DFT results

According to PBE, Cd5 Mg1 S5 Se1 (P3m1) (pressure: 0.5 GPa) has a volume per atom of 26 A^3/atom. According to PBEsol, F2 Nb1 S1 (P4/mmm) ((001) in-plane biaxial strain of -1.5%) has an out-of-plane strain normal to (001) of 0.181 %. According to vdW-DF2, Ag3 Pt1 (Pm-3m) has a formation energy per atom of 0.0 eV atom⁻¹. At the PBEsol level, Li2PbO3 (Cmc21) shows a volume per atom of 12 A^3/atom. According to r²SCAN, Mg1 Ni4 S6 (R-3) has a formation energy per atom of -0.5 eV atom⁻¹. According to rev-vdW-DF2, Cl2 K1 Na1 (P-3m1) ((0001) plane strained biaxially by +1.5%, remaining dimensions unchanged) has a calculated E_gap of 4.8 eV. According to MS2, Mo1 S8 Sn1 Zr2 (P3m1) has a DOS within ~0.4 eV of E_F of 0.233 states/eV per atom. According to LDA, a sheet of S6 Ti1 Zr1 (biaxial strain ε_∥ = +4.5%) has a calculated E_gap of 0.7 eV. According to WC, wurtzite InSb has a bulk modulus B of 43 GPa. When InSb (F-43m) is measured, the bulk modulus is 46.5 GPa (300 K, from single-crystal elastic constants). According to PET-OMAD-S (machine-learned potential), cubic CdS (F-43m) (-3% axial strain in the [001] direction) has an energy relative to the unstrained structure of 1.655 meV/atom and a uniaxial stress (+ tensile, − compressive) of -0.697 GPa. At the r²SCAN level, Ni3 Pt1 Si4 (Pm) shows a DOS within ~0.2 eV of E_F of 0.265 states/eV per atom. At the r²SCAN level, fluorite-type NiSi2 (pressure: 6 GPa) shows a DOS within ~0.2 eV of E_F of 0.266 states/eV per atom and a Fermi velocity averaged over the Fermi surface of 7.014 10⁵ m/s. At the PBE level, C2 Mo1 Si1 (P63mc) ((0001) in-plane biaxial strain of -1%) shows a softest optical mode frequency at q = 0 (negative if unstable) of 78.65 cm^-1. At the PBEsol level, L10 NiFe shows a bulk modulus B of 205 GPa. According to HSE06, Al4 S1 Se2 Te1 (P3m1) has a calculated smallest valence-to-conduction band gap at the same k-point of 2.171 eV. At the GW (G0W0@PBE) level, MgZnO2 (P-4m2) (+2.4% biaxial strain in the (100) plane, other dimensions held) shows a calculated smallest valence-to-conduction band gap at the same k-point of 3.287 eV. When MgZnO2 (alloy, P63mc) is measured, the band gap is 4.5 eV (film). According to TPSS, Hf2 O8 Si1 Zr1 (Amm2) has a calculated smallest valence-to-conduction band gap at the same k-point of 3.790 eV. At the r²SCAN level, D022 TiAl3 (I4/mmm) (remark: without LO-TO splitting) shows a maximum zone-center phonon frequency (no LO-TO splitting) of 363 cm^-1. At the PET-MAD-S 1.6 (machine-learned potential) level, O5 Ta1 V1 (P21/m) ((001) plane strained biaxially by +2.4%, remaining dimensions unchanged) shows an energy relative to the unstrained structure of 12.64 meV/atom and a mean in-plane stress σ_∥ (positive = tensile) of 6.061 GPa. According to PBEsol+D3(BJ)+SOC, Ag1 Al1 Cu1 (Imm2) (pressure: 3 GPa) has a calculated E_gap of 0.0 eV. According to PBEsol, Gd2 O3 (P6/mmm) has a max. atomic spin moment m_s of 6.923 Bohr magnetons. At the revPBE level, In1 O3 Sc1 (Pm-3m) shows a bulk modulus B of 118 GPa. According to WC, pyrite-type CdSe2 has a volume per atom of 24 A^3/atom. At the r²SCAN level, PbCdSSe (P3m1) (+1% uniaxial strain along [11-20], other dimensions held) shows a hole effective mass (harmonic mean over directions) of 0.529 m_0, an energy relative to the unstrained structure of 0.560 meV/atom and a uniaxial stress (+ tensile, − compressive) of 0.900 GPa. At the PBEsol level, Si5 Sn2 (R3m) (lattice fixed to that of Ge2Si5) shows a mean NN distance of 2.327 Å and an avg. NN distance at the Sn site (4 neighbors) of 2.518 Å. According to PBE, Ba3HfTi2O9 (Cmmm) (+1% uniaxial strain along [100]) has a calculated smallest valence-to-conduction band gap at the same k-point of 2.163 eV. According to LAK, Ba1 O6 Sr1 Zr2 (Fm-3m) has an effective mass of electrons of 0.52 m_0. According to LDA, Ta2Si (I4/mcm) has a volume per atom of 15 A^3/atom. According to PBEsol, Mo1 Si8 W3 (C2/m) (-2.25% axial strain in the [100] direction) has a volume per atom of 13 A^3/atom. According to PBEsol, B2 Fe1 Ni1 (Pmc21) (remark: doubtful) has a DOS within ~0.2 eV of E_F of 0.227 states/eV per atom. According to PBE, In1 N5 Sc4 (C2/m) ((001) plane strained biaxially by +1.6%, remaining dimensions unchanged) (remark: doubtful) has an energy relative to the unstrained structure of 8.038 meV/atom. At the r²SCAN level, HgZnGaSb2 (P2/m) (at 8 GPa) shows a DOS within ~0.2 eV of E_F of 0.369 states/eV per atom.